Calculated properties

[GGA-PBEsol] Sn2Pb3Si3 (space group P3m1), at 2 GPa: volume per atom = 29.2 Å³/atom
[GGA-PBEsol] hexagonal diamond Si (space group P63/mmc): frequency of the lowest Γ-point optical mode (negative values denote imaginary frequencies) = 93.62 cm-1
[HSE06@PBE] A-type Y2O3 (space group P-3m1): calculated bandgap energy = 5.90 eV; vs experiment: Y2O3 (cubic, Ia-3): band gap 5.6 eV
[AM05] ordered Cd0.5Zn0.5Se0.5Te0.25S0.25 (space group P3, no. 143): harmonic mean of the directional hole effective masses = 0.258 m_e
[GGA-PBE] Al3Rh2Ru (space group Cmmm, no. 65): density of states N(E) averaged over approximately EF ± 0.2 eV = 0.219 states/eV per atom, Drude plasma energy ħω_p averaged over directions = 5.123 eV, product of resistivity and electron mean free path, averaged over directions = 15.41 10⁻¹⁶ Ω m²
[r²SCAN] Ba3O9TaTi2 (space group P4/mmm, no. 123), [100]–[001] shear strain: +1.12% (remark: doubtful): density of states N(E) averaged over approximately EF ± 0.4 eV = 0.193 states/eV per atom
[PBE+D3] AsClCuLi (space group Pmmn, no. 59): density of states N(E) averaged over approximately EF ± 0.2 eV = 0.218 states/eV per atom
[MACE-MPA-0 (machine-learned potential)] ordered Ga0.5Al0.5As0.5Sb0.5 (space group R3m, no. 160): VRH shear modulus G = 27.96 GPa, E_VRH = 72.02 GPa, single-crystal elastic constant C11 = 101.1 GPa, single-crystal elastic constant C12 = 38.54 GPa, single-crystal elastic constant C13 = 30.03 GPa, single-crystal elastic constant C33 = 109.2 GPa
[GGA-PBEsol] AsMn2 (space group P4/nmm, no. 129), alternating spin-up and spin-down (110) planes: volume per atom = 13.1 Å³/atom; vs experiment: AsMn2 (P4/nmm): volume 14.86 Å³/atom (diffraction)
[PBE+U] ClGdMoO4 (space group C2/m, no. 12): largest local magnetic moment (spin contribution) = 6.840 μ_B
[GGA-PBEsol] Rb2LuAgI6 (space group Fm-3m): E_form = -1.33 eV per atom
[GGA-PBE] BiIn3O6 (space group R3, no. 146), ε_biax = +2% in the (0001) plane, all other strains zero: calculated bandgap energy = 1.73 eV
[MACE-MPA-0 (machine-learned potential)] AlN (space group Pa-3): total energy per atom referenced to the wurtzite (B4) structure = 371.7 meV/atom
[GGA-PBE] Ag2AuSn (space group Amm2, no. 38): density ρ = 11.33 g/cc, mean nearest-neighbour (NN) spacing = 2.972 Å, cell length a = 4.888 Å, lattice parameter b = 6.141 Å, cell parameter along the c axis = 10.38 Å, mean distance between the silver site and the 12 closest atoms = 3.017 Å
[GGA-PBE] Si2CGe (space group P3m1): volume per atom = 15.4 Å³/atom
[CHGNet 0.3.0 (machine-learned potential)] Cr2KO3Rb (space group R-3m, no. 166): single-crystal elastic constant C11 = 70.53 GPa, single-crystal elastic constant C12 = 28.63 GPa, single-crystal elastic constant C13 = 4.37 GPa, single-crystal elastic constant C33 = 5.55 GPa, single-crystal elastic constant C44 = 0.01 GPa
[r²SCAN] Al4As6Ga3N (space group R3m, no. 160): volume per atom = 21.0 Å³/atom
[Stillinger-Weber (force field)] HgS (space group P63mc): single-crystal elastic constant C44 = 21.88 GPa, Hill-averaged Poisson ratio = 0.342, vL (polycrystal) = 3.622 km/s, transverse acoustic velocity vT in polycrystalline form = 1.776 km/s, Debye temperature ΘD from the average sound velocity = 202.7 K; vs experiment: HgS (cinnabar, P3121): longitudinal speed of sound 2.4 km/s, transverse speed of sound 1.27 km/s; HgS (phase not stated): Debye temperature 152 K (calorimetric, extrapolated to 0 K)
[Tersoff (force field)] hexagonal-diamond Ge (space group P6_3/mmc, no. 194), ε_biax = -3% in the (0001) plane, all other strains zero: E_strained − E_unstrained = 26.78 meV/atom, average in-plane stress (σxx + σyy)/2 (tensile > 0) = -6.740 GPa
[LAK] Co6ZnGeC2 (space group P4/mmm): density of states N(E) averaged over approximately EF ± 0.2 eV = 0.568 states/eV per atom
[r2SCAN+rVV10] PtReS4 (space group P2/m, no. 10), at 2 GPa: density of states N(E) averaged over approximately EF ± 0.2 eV = 0.501 states/eV per atom
[PBE+D3] rocksalt OSr: harmonic mean of the directional hole effective masses = 0.830 m_e, VRH shear modulus G = 58.99 GPa, E_VRH = 144.7 GPa, single-crystal elastic constant C11 = 178.3 GPa, single-crystal elastic constant C12 = 43.20 GPa; vs experiment: shear modulus 58.1 GPa (298 K), Young's modulus 143 GPa (cubic, 293 K, polycrystal average from single-crystal data), C11 170 GPa (rocksalt), C12 43.5 GPa (cubic, single crystal, 300 K)
[PBE+U] Co2CsO10Ta3 (space group P4/mmm, no. 123): volume per atom = 14.9 Å³/atom
[GW (G0W0 from PBE)] ordered KTa0.5Nb0.5O3 (space group P4mm, no. 99), biaxially strained by +2% in the (001) plane: calculated direct gap Eg,dir = 3.096 eV